First-principles data

| formula | space group | system | method | result | lab value |
|---|---|---|---|---|---|
| tetragonal BaMnNO | P4/nmm | compare: mixture | LDA | volume in LDA 13.86 Å³ per atom; formation energy in LDA -1.580 eV per atom; largest moment on an atom in LDA 2.73 μB | - |
| L21 AlCo2Ta | - | compare: mixture | LDA | volume in LDA 12.36 Å³ per atom; formation energy in LDA -0.493 eV per atom; largest moment on an atom in LDA 0.68 μB | - |
| monoclinic BBa2C3N3 | Cm | compare: mixture | LDA | volume in LDA 17.27 Å³ per atom; formation energy in LDA -0.420 eV per atom | - |
| cubic CeF6Mg | Fm-3m | compare: mixture | LDA | volume in LDA 17.10 Å³ per atom; formation energy in LDA -3.790 eV per atom | - |
| trigonal Bi2Mg5Pb | P-3m1 | compare: mixture | LDA | volume in LDA 26.85 Å³ per atom; formation energy in LDA -0.180 eV per atom | - |
| LiCa2Tl | Fm-3m | compare: elements | LDA | volume in LDA 26.09 Å³ per atom; formation energy in LDA -0.379 eV per atom | - |
| lanarkite-type MoO5Pb2 | - | compare: mixture | LDA | volume in LDA 16.27 Å³ per atom; formation energy in LDA -1.848 eV per atom | volume 16.98 Å³/atom (diffraction), formation enthalpy -1274 kJ/mol, or -1.651 eV/atom (298.15 K, solution calorimetry) |
| monoclinic GeNaNi2O6 | C2/m | compare: mixture | LDA | volume in LDA 11.25 Å³ per atom; formation energy in LDA -1.491 eV per atom; largest moment on an atom in LDA 0.33 μB | - |
| PdCuSn | P63/mmc | compare: mixture | LDA | volume in LDA 15.51 Å³ per atom; formation energy in LDA -0.207 eV per atom | - |
| triclinic Cl11Cu2Li4Na3 | P-1 | compare: mixture | LDA | volume in LDA 19.69 Å³ per atom; formation energy in LDA -1.560 eV per atom; largest moment on an atom in LDA 0.42 μB | - |
| CaHfF6 | Fm-3m | compare: unasked | LDA | volume in LDA 18.33 Å³ per atom; formation energy in LDA -4.047 eV per atom | - |
| rhombohedral Ga2Li5 | R-3m | compare: mixture | LDA | volume in LDA 14.41 Å³ per atom; formation energy in LDA -0.298 eV per atom | - |
| orthorhombic HfLuO4Rb | Pmc2_1 | compare: mixture | LDA | volume in LDA 13.64 Å³ per atom; formation energy in LDA -3.393 eV per atom | - |
| orthorhombic H4O4Pb | Fdd2 | compare: mixture | LDA | volume in LDA 8.04 Å³ per atom; formation energy in LDA -1.203 eV per atom | - |
| TlSe-type In0.5Ga0.5Te | I4/mcm | compare: elements | LDA | volume in LDA 27.48 Å³ per atom; formation energy in LDA -0.254 eV per atom | - |
| hexagonal Ni3SiZr2 | P6_3/mmc | compare: mixture | LDA | volume in LDA 13.39 Å³ per atom; formation energy in LDA -0.702 eV per atom | - |
| rhombohedral AlLuO3 | R-3 | compare: mixture | LDA | volume in LDA 10.82 Å³ per atom; formation energy in LDA -3.649 eV per atom | - |
| hexagonal Co3LaNi2 | P6/mmm | compare: mixture | LDA | volume in LDA 13.28 Å³ per atom; formation energy in LDA -0.088 eV per atom; largest moment on an atom in LDA 1.32 μB | - |
| monoclinic H5MgTa3 | Cm | compare: mixture | LDA | volume in LDA 9.11 Å³ per atom; formation energy in LDA -0.316 eV per atom | - |
| MgNi2Sb | Fm-3m | compare: mixture | LDA | volume in LDA 13.67 Å³ per atom; formation energy in LDA -0.273 eV per atom | volume 13.84 Å³/atom (diffraction) |
| tetragonal Os2ReTa2Zr | P4/mmm | compare: mixture | LDA | volume in LDA 15.93 Å³ per atom; formation energy in LDA -0.382 eV per atom | - |
| monoclinic Ni3SeSi | P2_1/m | compare: mixture | LDA | volume in LDA 12.73 Å³ per atom; formation energy in LDA -0.479 eV per atom; largest moment on an atom in LDA 0.00 μB | - |
| orthorhombic Cu2Mg2SiZn | Cmcm | compare: mixture | LDA | volume in LDA 13.88 Å³ per atom; formation energy in LDA -0.220 eV per atom | - |
| TaFeAs | Pnma | compare: mixture | LDA | volume in LDA 13.22 Å³ per atom; formation energy in LDA -0.496 eV per atom; largest moment on an atom in LDA 0.00 μB | - |